First-principles data

| Formula | Symmetry | Method | Remark | Formation energy from the elements [eV/atom] | expt. |
|---|---|---|---|---|---|
| MnFeNi6 | P4/mmm, No. 123 | PBEsol | - | -0.09 | - |
| HfVN2 | P3m1 | optB86b-vdW | doubtful: it includes the strain energy of another functional's geometry | -1.55 | - |
| rock-salt columbium carbide | Fm-3m, No. 225 | PBE | - | -0.62 | formation enthalpy = -139.8 kJ/mol (NaCl type) |
| Pb3Au2O5F2 | I4/mmm, No. 139 | r2SCAN | doubtful: it includes the strain energy of another functional's geometry | -0.87 | - |
| RuPtRh2Al8 | C2/m, No. 12 | revPBE | - | -0.61 | - |
| Sr2HfSnO6 | P4/mbm, No. 127 | PBE | - | -2.81 | - |
| Al3B5C | Amm2, No. 38 | rSCAN | doubtful: it includes the strain energy of another functional's geometry | 0.12 | - |
| FePdB2 | I-4m2, No. 119 | PBE | - | -0.15 | - |
| WReSe4 | P-6m2, No. 187 | PBE+D3(BJ) | - | -0.32 | - |
| VNbCN | R3m, No. 160 | PBEsol | doubtful: it includes the strain energy of another functional's geometry | -0.87 | - |
| ordered Ga0.125Al0.875P | R3m, No. 160 | PET-MAD-S 1.6+D3(BJ) (machine-learned potential) | - | -0.69 | - |
| cubic potassium metaniobate | - | SCAN | - | -2.72 | KNbO3 (orthorhombic perovskite, Amm2): formation enthalpy = -1336 kJ/mol (powder, 298 K, oxide melt solution calorimetry with thermochemical cycle) |
| cubic PbZrO3 | Pm-3m | PBEsol | doubtful: it includes the strain energy of another functional's geometry | -2.50 | - |
| L12 Fe3Ga | - | PET-OMat-S (machine-learned potential) | - | -0.12 | - |
| CSi5 | P31m, No. 157 | LDA | doubtful: it includes the strain energy of another functional's geometry | 0.17 | - |
| AgZr2 | I4/mmm | AM05 | doubtful: it includes the strain energy of another functional's geometry | -0.11 | - |